At the HISS level, Cd4Ag4Bi3Sb (I4mm) shows a volume per atom of 24.1 Å3/atom.
At the MACE-MPA-0 (machine-learned potential) level, CdHfSiO5 (C2/c) shows a volume per atom of 13.5 Å3/atom.
According to WC, the indium scandium gallium nitride In2Sc3GaN6 (Pm) has a volume per atom of 11.5 Å3/atom.
At the PET-OMat-S (machine-learned potential) level, Ba4Cu8SnBiAs6 (I-42m) shows a volume per atom of 21.4 Å3/atom.
At the DFT-PBEsol level, ordered Cd0.25Zn0.75Se0.75Te0.25 (R3m) shows a volume per atom of 25.2 Å3/atom.
According to PET-OMat-S+D3(BJ) (machine-learned potential), N3Cl (Cmc21) (under 4 GPa pressure) has a volume per atom of 13.9 Å3/atom.
According to SOGGA, triclinic CuWO4 has a volume per atom of 10.9 Å3/atom. Experimentally, it has a volume of 11.10 Å³/atom (diffraction).
At the PBEsol+U level, the europium palladium silicide EuPd2Si2 (P4/nmm) shows a volume per atom of 17.7 Å3/atom.
At the hybrid DFT (HSE06) level, the zinc indium oxide Zn5In2O8 (I-4m2) shows a volume per atom of 13.6 Å3/atom.
At the rev-vdW-DF2 level, the hafnium telluride HfTe2 (P63mc) ((0001) biaxial strain, ε = +1.6%) shows a volume per atom of 31.1 Å3/atom.
At the DFT (r2SCAN) level, LaTaN2O (Fmmm) (starting from the C2/m structure) shows a volume per atom of 13.2 Å3/atom.
At the DFT-PBEsol level, CsY2TlS4 (P-6m2) shows a volume per atom of 26.5 Å3/atom.
At the DFT (r2SCAN) level, the Ba-Ni compound BaNi3 (R-3m) shows a volume per atom of 19.2 Å3/atom.
According to PET-OMat-S (machine-learned potential), the Mg-Pd-Al-Ga compound MgPd5AlGa (I4mm) has a volume per atom of 15.2 Å3/atom.
At the DFT (LDA) level, C6H4F4Br2P2 (P-1) (under 3 GPa pressure) shows a volume per atom of 12.1 Å3/atom.
According to DFT (r2SCAN), the cesium rhenium fluoride Cs2ReF6 (P-3m1) has a volume per atom of 18.9 Å3/atom.